When intermetallic HfCo3Zn2 in P4/mmm (in the unit cell of VCo3Zn2) is calculated with GGA-PBEsol, the lowest optical phonon at the zone centre (negative if imaginary) is 113.0 cm⁻¹.
When FeCo3B2 (iron cobalt boride) in Fmm2 is calculated with r²SCAN, the lattice constant a is 4.138 Å, the lattice constant b is 7.200 Å, the lattice constant c is 7.040 Å, the density is 8.052 g/cm³, the mean distance to the nearest neighbour is 2.115 Å and the mean distance from Fe to its 15 nearest neighbours is 2.468 Å.
When AgInSe2 (silver indium selenide) in P3m1 is calculated with OFR2, the volume is 28 Å³ per atom. Experiment gives AgInSe2 (I-42d) a volume of 27.00 Å³/atom (diffraction).
When ordered Hf0.5Zr0.5Re2 in F-43m is calculated with mBEEF, the computed band gap is 0.0 eV.
We ran HSE06 on B8 AlAs and found that its lowest optical phonon at the zone centre (negative if imaginary) is 164.0 cm⁻¹.
We ran LDA on ZnBaOSe in P3m1 (in the unit cell of BaZnOTe) and found that its lowest optical phonon at the zone centre (negative if imaginary) is 66.69 cm⁻¹.
We ran mBJ on AlCd2AsN4 in Pmn2_1 and found that its mean electron mass is 0.26 electron masses.
When Fr3HBrCl in C2/m is calculated with rMS-RPBEl, the volume is 50 Å³ per atom.
When Sc2InAlN4 (scandium indium aluminum nitride) in Cm is calculated with GGA-PBEsol, the transverse speed of sound in a polycrystal is 4.921 km/s and the elastic Debye temperature is 734.3 K.
We ran r²SCAN on intermetallic FeIr2Cd3 in P4/mmm (remark: not the ground state) and found that its density of states within about 0.2 eV of the Fermi level is 0.362 states/eV per atom, its spin polarisation near the Fermi level is -19.34 % and its largest spin moment on one atom is 3.153 μB.
We ran PET-OMat-S (machine-learned potential) on intermetallic Ag2LaZn3 in P6/mmm and found that its elastic constant C44 is 30.76 GPa, its Poisson's ratio (Hill average) is 0.299, its longitudinal speed of sound in a polycrystal is 3.910 km/s, its transverse speed of sound in a polycrystal is 2.095 km/s and its elastic Debye temperature is 257.6 K.
When Rb6OTe2 in Fm-3m (in the unit cell of Cs6OTe2) is calculated with DD-r2SCANH, the computed band gap is 2.8 eV.
We ran r²SCAN on B2Al2PAs3 in Cm and found that its energy of formation is -0.2 eV per atom.
When intermetallic Pd2AgZn in Fm-3m (under an applied pressure of 4 GPa) is calculated with HISS, the lowest optical phonon at the zone centre (negative if imaginary) is 153.0 cm⁻¹.
When WN2 (tungsten nitride) in P-6m2 ((10-10)-plane biaxial strain: +1.2%) is calculated with N12-SX, the computed band gap is 1.6 eV.
We ran GGA-PBEsol on intermetallic Zr4MoAl3 in I4/mmm (remark: doubtful: it relaxed to a cell whose proportions differ from the given one's by over 8%) and found that its computed band gap is 0.0 eV.